1. cubic ordered Si0.125Ge0.875 (P-43m): SevenNet-0 (machine-learned potential) average volume per atom 23.2 Å³/atom
2. Sn3Ge5 (R3): DFT (PBE) average volume per atom 25.4 Å³/atom
3. TaWS2Se2 (Cm): PBE+D3(BJ) average volume per atom 19.3 Å³/atom
4. rhombohedral AuPt (R-3m): DFT (PBEsol) average volume per atom 16.1 Å³/atom
5. tetragonal Al3CuGd (I4mm): SevenNet-l3i5 (machine-learned potential) average volume per atom 18.5 Å³/atom
6. BaCaSn2O6 (Fm-3m): rigid-ion Morse (force field) average volume per atom 13.5 Å³/atom
7. tetragonal Sn2NbTiBa4O12 (I4/mmm): MACE-MPA-0 (machine-learned potential) average volume per atom 14.3 Å³/atom
8. orthorhombic AlHf3N (Cmcm): DFT (PBEsol) average volume per atom 16.4 Å³/atom
9. monoclinic Al6P4SbAs (Cm): PET-OMat-S (machine-learned potential) average volume per atom 22.6 Å³/atom
10. SnSi3C4 (P-43m): r2SCAN meta-GGA average volume per atom 11.6 Å³/atom
11. tetragonal ZnTl2GeSe4 (I-42m): DFT (PBEsol) average volume per atom 25.0 Å³/atom
12. monoclinic InSb3Se2Te4 (Pm): PBE+D3(BJ) average volume per atom 29.2 Å³/atom
13. rhombohedral InTlLi5 (R3m): PET-OMat-S (machine-learned potential) average volume per atom 18.7 Å³/atom
14. monoclinic Sn2Hf2Se3S5 (Cm): MACE-MPA-0+D3(BJ) (machine-learned potential) average volume per atom 23.1 Å³/atom
15. CoFe (Imma): DFT (PBEsol) average volume per atom 10.9 Å³/atom; vs measured: CoFe (Pm-3m): volume 11.66 Å³/atom (diffraction)
16. PdSe2 (Pa-3): PET-OMat-S (machine-learned potential) average volume per atom 20.6 Å³/atom; vs measured: PdSe2 (Pbca): volume 21.20 Å³/atom (diffraction)
17. rhombohedral MgAlScO4 (R3m): SevenNet-0 (machine-learned potential) average volume per atom 11.1 Å³/atom
18. trigonal ordered Ga0.25Al0.75N (P3m1): DFT (PBE) average volume per atom 10.9 Å³/atom
19. ferroelectric LiNbO3 (R3c): SevenNet-0+D3(BJ) (machine-learned potential) average volume per atom 10.8 Å³/atom; vs measured: volume 10.62 Å³/atom (diffraction)
20. orthorhombic Ti2N2O (Cmc2_1): DFT (PBEsol) average volume per atom 16.2 Å³/atom
21. orthorhombic GeSi2C2Sn (Imm2): PET-OMat-S (machine-learned potential) average volume per atom 15.4 Å³/atom
22. orthorhombic Si2CSn (Pmn2_1): MACE-MPA-0 (machine-learned potential) average volume per atom 18.3 Å³/atom
23. triclinic Ga4Al2PN5 (P1): SevenNet-l3i5 (machine-learned potential) average volume per atom 12.5 Å³/atom
24. triclinic In4NSbAs2 (P1): PET-MAD-S 1.6 (machine-learned potential) average volume per atom 26.2 Å³/atom
25. trigonal Tl2As2TiS6 (P-3): DFT (PBE) average volume per atom 25.5 Å³/atom
26. tetragonal Na2KAsO4 (I-42m): SevenNet-l3i5 (machine-learned potential) average volume per atom 15.8 Å³/atom
27. diamond cubic Si (Fd-3m): r2SCAN meta-GGA average volume per atom 20.1 Å³/atom; vs measured: volume 20.02 Å³/atom (300 K, diffraction)
28. monoclinic Zn4CdS4Te (Cm): Stillinger-Weber (force field) average volume per atom 22.6 Å³/atom
29. BiSi2TaO8 (I-4m2): MACE-MPA-0 (machine-learned potential) average volume per atom 11.9 Å³/atom
30. tetragonal Ni2LaP2 (I4/mmm): PET-OMat-S (machine-learned potential) average volume per atom 15.6 Å³/atom; vs measured: volume 15.47 Å³/atom (diffraction)
31. tetragonal TiSnPb2O6 (I4/m): SevenNet-l3i5 (machine-learned potential) average volume per atom 13.3 Å³/atom
32. orthorhombic Al2Ga2InP5 (Imm2): DFT (PBEsol) average volume per atom 21.2 Å³/atom